Calculated properties

[SevenNet-l3i5 (machine-learned potential)] ZrMoN₂ [P3̄m1, No. 164]: second-order elastic constant C44 = 111.5 GPa
[PET-OMat-S (machine-learned potential)] ordered MnSe₀.₅Te₀.₅ [P6̄m2, No. 187]: second-order elastic constant C44 = 21.31 GPa
[PET-OMAD-S (machine-learned potential)] ordered In₀.₈Al₀.₂P₀.₂As₀.₈ [I4mm, No. 107]: second-order elastic constant C44 = 18.07 GPa
[DFT (r2SCAN)] Ba [Im3̄m, No. 229]: second-order elastic constant C44 = 9.36 GPa, ν (Hill average) = 0.213, longitudinal sound velocity vl (polycrystalline) = 2.193 km/s, polycrystalline transverse sound velocity = 1.325 km/s, Debye temperature derived from elastic moduli = 108.4 K; vs lab value: C44 9.5 GPa (300 K, inelastic neutron scattering), Poisson's ratio 0.276 (bcc (A2)), longitudinal speed of sound 2080 m/s (bcc, 293 K), transverse speed of sound 1160 m/s (W type (bcc)), Debye temperature 110 K (compiled low-temperature limit)
[SevenNet-0 (machine-learned potential)] Cr₂Tl [I4/mmm, No. 139]: second-order elastic constant C44 = 30.31 GPa, ν (Hill average) = 0.406, longitudinal sound velocity vl (polycrystalline) = 3.680 km/s, polycrystalline transverse sound velocity = 1.466 km/s, Debye temperature derived from elastic moduli = 195.4 K
[DFT (PBE)] D022 MoAl₃: second-order elastic constant C44 = 90.54 GPa
[DFT-LDA] SiSn [P63mc]: second-order elastic constant C44 = 31.98 GPa, ν (Hill average) = 0.245, calculated Vickers hardness (empirical relation) = 6.078 GPa, longitudinal sound velocity vl (polycrystalline) = 5.062 km/s, polycrystalline transverse sound velocity = 2.941 km/s, Debye temperature derived from elastic moduli = 327.2 K
[PET-MAD-S 1.6 (machine-learned potential)] InBPAs [P3m1, No. 156]: second-order elastic constant C44 = 40.67 GPa
[PET-OMat-S (machine-learned potential)] MoVC₂ [R3̄m, No. 166]: second-order elastic constant C44 = 202.9 GPa, ν (Hill average) = 0.237, longitudinal sound velocity vl (polycrystalline) = 8.537 km/s, polycrystalline transverse sound velocity = 5.012 km/s, Debye temperature derived from elastic moduli = 775.4 K
[EAM (force field)] FePd [P6₃/mmc, No. 194]: second-order elastic constant C44 = 36.25 GPa
[SevenNet-l3i5 (machine-learned potential)] YSiGeNbO₈ [I4̄m2, No. 119]: second-order elastic constant C44 = 76.57 GPa, ν (Hill average) = 0.318, longitudinal sound velocity vl (polycrystalline) = 7.948 km/s, polycrystalline transverse sound velocity = 4.108 km/s, Debye temperature derived from elastic moduli = 600.2 K
[DFT-LDA] bcc Mo: second-order elastic constant C44 = 108.7 GPa; vs lab value: C44 109.2 GPa (bcc, 298 K)
[PET-MAD-S 1.6 (machine-learned potential)] Ti₃B₂Si [P6₃/mmc, No. 194]: second-order elastic constant C44 = 132.6 GPa
[MACE-MPA-0 (machine-learned potential)] CdFe₄P₄S [I4/mmm, No. 139]: second-order elastic constant C44 = 15.80 GPa
[EAM (force field)] Fe5Co2Pd3 [P4/mmm]: second-order elastic constant C44 = 94.73 GPa
[MACE-MPA-0 (machine-learned potential)] TiTaRu₂ [P4/mmm, No. 123]: second-order elastic constant C44 = 66.96 GPa